Simulation summary

crystal  space group  system  functional  result  lab value
zinc blende cadmium telluride  -  -3% uniaxial strain along [111], other dimensions held  revPBE+D3(BJ)  direction-averaged hole mass mh (harmonic mean) 0.191 mₑ  unstrained CdTe (zincblende, F-43m): hole mass = 0.66 m_e
Pd2CuAu  P3m1  -  PET-OMat-S (machine-learned potential)  elastic constant C44 38.31 GPa; Poisson's ratio νH in the Hill approximation 0.372; polycrystalline longitudinal elastic wave velocity vl 4.011 km s⁻¹; vt (polycrystal) 1.813 km s⁻¹; Debye temperature derived from elastic moduli 245.6 K  -
WNb2  P-3m1  -  DFT-PBEsol  basal-plane ρλ 6.017 10⁻¹⁶ Ω m²; c-axis resistivity–mean free path product 5.610 10⁻¹⁶ Ω m²  -
TiW3  P4/mmm  -  DFT-r2SCAN  mean density of states in a window of roughly ±0.2 eV centred on EF 0.683 states/eV per atom; mean magnitude of the group velocity on the Fermi surface 5.916 10⁵ m/s; free-carrier plasma energy averaged over all directions 6.957 eV; bare in-plane plasma frequency ωp,ab 7.148 eV; bare c-axis plasma frequency ωp,c 6.559 eV; orientation-averaged ρλ product 7.167 10⁻¹⁶ Ω m²  -
alpha-lithium aluminate  -  -  PET-MAD-S 1.6 (machine-learned potential)  V/N 7.9 Å3/atom  LiAlO2 (P41212): volume = 10.52 Å³/atom (diffraction)
rock salt scandium monosulfide  -  -  RPBE  V/N 18.3 Å3/atom  volume = 17.23 Å³/atom (diffraction)
HgZn2S2Te  P3m1  -  Stillinger-Weber (force field)  wavenumber of the lowest-lying optical phonon at the Brillouin zone centre (negative if imaginary) 55.25 cm^-1  -
NbAlN2  P3m1  -  DFT-r2SCAN  formation energy from the elements -1.03 eV/atom  -